Sr3CoIrO6 (space group R-3c), neutral Co vacancy, 44-atom cell by DFT (r2SCAN) → mean outward relaxation of the nearest neighbours around the defect 0.183 angstrom, greatest distance moved by any host atom 0.204 angstrom
La2Co2PbGe3Si2 (space group C2) by DFT (r2SCAN) → S-wave velocity of the polycrystalline material 2.681 km/s, θD from elastic constants 331.2 K
Au5Al2 (space group P-1), Zn-for-Al substitution, 1 in every 8 substituted by DFT (PBEsol) → N(E) within ~0.4 eV of EF 0.291 states/eV per atom
MgCdZnSe3 (space group P3m1), neutral Mg monovacancy, vs. pure elements, 54 atoms/cell by optPBE-vdW (remark: doubtful: it includes the strain energy of another functional's geometry) → E_f 4.53 eV
Ag2FeGeSe4 (space group Pmn21), neutral Ge interstitial, 32-atom cell by DFT (r2SCAN) → net μ_spin per cell 0.012 μB, max. atomic spin moment ms 3.290 μB
(0 1 0) Cu2SiS2Se surface (space group Imm2), 16.5 Å thin film by hybrid DFT (HSE06) → surface energy 0.26 J m-2
W6Nb5MoPt4 (space group I-42m) by DFT (r2SCAN) → N(E) within ~0.4 eV of EF 0.952 states/eV per atom
Ni8Zn5HgGe2 (space group Cmmm) by DFT (PBEsol) (remark: doubtful: the cell and its end members may not have kept one structure) → formation energy referenced to the I4/mmm phases of Ni4Zn3Ge and Ni4Hg3Ge 32.63 meV/atom
TiCu2Al (space group Fm-3m), Ni-for-Cu substitution, 1 in every 16 substituted by optB86b-vdW → N(E) within ~0.4 eV of EF 0.440 states/eV per atom
Zr3RuLiZn (space group I4/mmm) by DFT (PBEsol) → bulk modulus B0 115 GPa
HfZrTi2N4 (space group P4/mmm), neutral N monovacancy (next to 4 Hf and 2 Ti), periodic cell with 32 atoms by DFT (r2SCAN) → mean outward relaxation of the nearest neighbours around the defect 0.017 angstrom, greatest distance moved by any host atom 0.056 angstrom
V3S4 (space group C2/m), (110) surface, 12.2 Å film by DFT (PBEsol) (remark: not the ground state) → average nearest-neighbor distance ⟨dNN⟩ 2.275 angstrom, film thickness t from the outermost nuclear positions 11.59 angstrom, minimum atomic pair distance r_min 2.205 angstrom
(1 1 0) RbNa4I5 surface (space group C2/m), 8.8 Å thin film by N12 → ionization potential 5.54 eV
Y2CS (space group R-3m), N-for-C substitution, 1 in every 7 substituted by MS-PBEl (remark: doubtful: it includes the strain energy of another functional's geometry) → energy of substitution -2.39 eV
MnFeB8 (space group P2/m) by hybrid DFT (HSE06) → E_f 0.01 eV per atom
Ge2SSe (space group Cm) by HISS → calculated largest energy gap near the Fermi level 0.563 eV, calculated gap between the highest occupied and lowest unoccupied levels 0.563 eV; vs observed: Ge2SSe (alloy, Pnma): band gap = 1.38 eV (polarised absorption and photoreflectance)
Cd2BiAsO6 (space group Cmc21) by r2SCAN50 → calculated largest energy gap near the Fermi level 6.614 eV, calculated gap between the highest occupied and lowest unoccupied levels 6.614 eV
HfSn2SiO8 (space group Immm) by ωB97X → calculated largest energy gap near the Fermi level 9.213 eV, calculated gap between the highest occupied and lowest unoccupied levels 9.213 eV
PtAl8 (space group I4/mmm), neutral Al monovacancy (next to 11 Al and 1 Pt), 27-atom supercell, Al-rich conditions by DFT (PBEsol) (remark: doubtful) → E_f 0.83 eV
(1 1 0) BaIrP surface (space group Cmce), 9.1 Å thin film by hybrid DFT (HSE06) (remark: doubtful) → work function 2.89 eV
Sc5MoN6 (space group C2/m), (010) surface, 14.0 Å film by DFT (PBEsol) → N(E) within ~0.2 eV of EF 0.435 states/eV per atom
Ru2ZnAl3 (space group P4/mmm) by r2SCAN+SOC → calculated Eg 0.00 eV
Mn5Si3-type Y5Si3, Nb-for-Si substitution, 1 in every 12 substituted by DFT (r2SCAN) → N(E) within ~0.4 eV of EF 0.633 states/eV per atom
(10-10) TiMoC2 surface (space group R-3m), 4.4 Å thin film by DFT (r2SCAN) → surface energy 3.51 J m-2